First-principles data

formula & space group & system & theory & remark & volume [Å³/atom] & measured \\
\hline
WMo & Cmmm & +2% biaxial strain in the (001) plane & DFT-LDA & - & 16 & - \\
GaInBSb₃ & Imm2 & - & PET-MAD-S 1.6 (machine-learned potential) & - & 27 & - \\
Ga₃InSc₂N₆ & Pm & (010) biaxial strain, ε = +0.75% & PET-OMat-S (machine-learned potential) & - & 11 & - \\
MoNbS₃Se & P3m1 & - & PBE+D3(BJ) & - & 19 & - \\
MoZrHf₂N₄ & P3m1 & (0001) biaxial strain, ε = -2% & PET-OMat-S (machine-learned potential) & - & 11 & - \\
MgCdSnGeO6 & R3 & - & PET-MAD-S 1.6 (machine-learned potential) & - & 11 & - \\
TaHfSi₂ & R-3m & under uniaxial strain of +1% in the [11-20] direction & PET-OMat-S (machine-learned potential) & - & 18 & - \\
AlInY₂N₄ & P3m1 & - & DFT-LDA & - & 15 & - \\
CoFe & R-3m & - & MACE-MPA-0 (machine-learned potential) & - & 12 & CoFe (Pm-3m): volume = 11.66 Å³/atom (diffraction) \\
zinc(II) oxide (ZnO) & P6₃/mmc & - & PBE+D3(BJ) & doubtful & 14 & ZnO (P63mc): volume = 11.90 Å³/atom (298 K, diffraction) \\
CrWN2 & Pmm2 & -1% uniaxial strain along [010] & MACE-MPA-0 (machine-learned potential) & - & 9 & - \\
WMoO₅ & I4mm & external pressure of 15 GPa & PET-OMAD-S (machine-learned potential) & - & 15 & - \\
TlCe₃ & Pm-3m & (001) biaxial strain, ε = +3% & r²SCAN & doubtful & 30 & - \\
CuAuSn6Bi2 & C2 & - & r2SCAN+rVV10 & - & 25 & - \\
Se & C2/m & - & PW91 & - & 23 & Se (P21/c): volume = 28.47 Å³/atom (173 K, diffraction) \\
Nb2WVO8 & Cmm2 & -1.5% biaxial strain in the (001) plane & SevenNet-l3i5 (machine-learned potential) & - & 12 & - \\
rubidium graphite (RbC₈) & P6/mmm & - & DFT-LDA & - & 13 & - \\
aluminum orthophosphate (AlPO₄) & I-4 & - & GGA-PBEsol & - & 16 & AlPO4 (P3121): volume = 12.89 Å³/atom (diffraction) \\
Pb₂SO₅ & C2/m & - & MACE-MPA-0 (machine-learned potential) & - & 17 & volume = 15.39 Å³/atom (diffraction) \\
CoNiSi2 & Pmn21 & +2% biaxial strain in the (100) plane & GGA-PBE & - & 12 & - \\
Cu₃InO₂ & R-3m & - & SevenNet-l3i5 (machine-learned potential) & - & 15 & - \\
InB₂AlN₄ & P3m1 & - & PW91 & - & 10 & - \\
Fe4PtNi3 & Cmmm & -1% uniaxial strain along [010] & MACE-MPA-0 (machine-learned potential) & - & 12 & - \\
Sc₅BN₆ & R32 & - & MACE-MPA-0 (machine-learned potential) & - & 13 & - \\
Bi₃SbTe₆ & R-3m & - & GFN1-xTB (tight binding) & - & 30 & - \\
MoW₃O₁₂ & I4mm & (001) biaxial strain, ε = +2.4% & GGA-PBEsol & - & 14 & - \\
B1 strontia & - & - & r²SCAN & - & 17 & volume = 17.19 Å³/atom (298 K, diffraction) \\
L21 InAu₂La & - & - & SevenNet-l3i5 (machine-learned potential) & - & 24 & - \\
Mg₄Te₃S & Cm & - & r²SCAN & - & 31 & - \\
Zr₂SSe₃ & P3m1 & - & GFN1-xTB (tight binding) & doubtful: it relaxed to a cell whose proportions differ from the given one's by over 8% & 23 & - \\
Ge3Si & P3m1 & +3.6% uniaxial strain along [11-20] & Tersoff (force field) & - & 22 & - \\
TaSi₅C₆ & P3m1 & (11-20) biaxial strain, ε = -2.4% & r²SCAN & - & 11 & - \\